compound & symmetry & case & functional & remark & ionization potential (IP) [eV] & measured \\
\hline
ZnIn2SnP4 & I-42m & (102) surface & r2SCAN & - & 5.37 & - \\
TlUF6 & Fm-3m & (1 0 0) facet & r²SCAN+rVV10 & - & 6.62 & - \\
melilite-type Ba2MgGe2O7 & - & (1 0 1) facet & r2SCAN & - & 5.42 & - \\
NaLiS & P4/nmm & (0 0 1) facet & r²SCAN+rVV10 & - & 3.84 & - \\
sulvanite-type Cu3VTe4 & P-43m & (100) surface & r²SCAN+rVV10 & - & 4.40 & - \\
CuGeAsS & Pmn21 & (010) surface & r2SCAN & - & 4.62 & - \\
B4C (tetraboron carbide) & Cm & (0 1 0) facet & r2SCAN & - & 5.53 & - \\
columbite cadmium metatantalate & - & (0 1 0) facet & r²SCAN+rVV10 & - & 7.90 & - \\
SnNbO4 & C2/c & (100) surface & r2SCAN & - & 5.36 & - \\
chalcopyrite CuGaSe2 & I-42d & (110) surface & r²SCAN+rVV10 & - & 5.30 & - \\
AgGaTe2 (silver gallium ditelluride) & P-4m2 & (1 1 2) facet & r²SCAN+rVV10 & - & 5.20 & - \\
Sr2Pb(AsO4)2 & R-3m & (10-11) surface & r2SCAN & - & 5.24 & - \\
Pb2TmSbO6 & C2/c & (1 1 1) facet & r2SCAN & 4f levels left out & 5.57 & - \\
BaZnOSe & P6_3mc & (10-10) facet & r2SCAN & - & 4.85 & - \\
GeS (germanium(II) sulfide) & Cmcm & (0 1 0) facet & r²SCAN+rVV10 & - & 5.10 & GeS (orthorhombic layered, Pnma): ionisation energy 5.74 eV (XPS) \\
Sr2SiS4 & Pnma & (1 2 1) facet & r2SCAN & - & 5.17 & - \\
half-Heusler TiRhSb & - & (1 1 0) facet & r²SCAN+rVV10 & - & 4.40 & - \\
Ca4Ta2O9 & P-3c1 & (0001) surface & r2SCAN & - & 3.98 & - \\
Sr4GeN4 & C2/c & (021) surface & r2SCAN & - & 1.86 & - \\
MoSeS (molybdenum sulfoselenide) & P-3m1 & (0001) facet & r²SCAN+rVV10 & - & 6.02 & - \\
uzonite (tetraarsenic pentasulfide) & - & (1 0 -1) facet & r²SCAN+rVV10 & - & 6.19 & - \\
CaFe2I8 & P-3m1 & (0001) surface & r2SCAN & - & 6.49 & - \\
Cd3BeSe4 & I-42m & (102) surface & r²SCAN+rVV10 & - & 6.04 & - \\
LuCuO3 & Pnma & (1 0 0) facet & r2SCAN & - & 6.23 & - \\